NSe2O (P-1, #2), at 1 GPa by rVV10 (remark: without LO-TO splitting) → highest phonon wavenumber at q = 0 (without LO–TO splitting) 761 cm^-1
InGa3PSb3 (Pmm2, #25) by HSE06 → cell volume per atom 28.0 Å^3/atom
intermetallic VMnIrNi (Pmmm, #47), uniaxially strained by +1% along [100] by MACE-MPA-0 (machine-learned potential) → strain energy 0.876 meV/atom, σ_uniaxial (tensile > 0) 2.250 GPa
CaBi2O4 (calcium bismuth oxide) (R-3m, #166), in the SrBi2O4 lattice by r²SCAN+rVV10 → lowest zone-center optical phonon frequency (negative if imaginary) 45.34 cm^-1
AgSiAs (R3m, #160), in the AgSiP lattice by vdW-DF3-opt2 → DOS near EF (about ±0.2 eV) 0.035 states/eV per atom
W3Se2Te4 (P-6m2, #187), -2.4% uniaxial deformation along [0001], cell otherwise fixed by rVV10 → strain energy 2.718 meV/atom, σ_uniaxial (tensile > 0) -1.527 GPa
ilmenite-type LiNbO3 (R-3, #148) by PBEsol (remark: without LO-TO splitting) → highest phonon wavenumber at q = 0 (without LO–TO splitting) 774 cm^-1 [experiment: highest zone-centre phonon = 738 cm⁻¹ (powder, Raman scattering)]
intermetallic Ni2PdSn (P4/mmm, #123) by MS-B86bl (remark: doubtful: it includes the strain energy of another functional's geometry) → ΔHf -0.29 eV/atom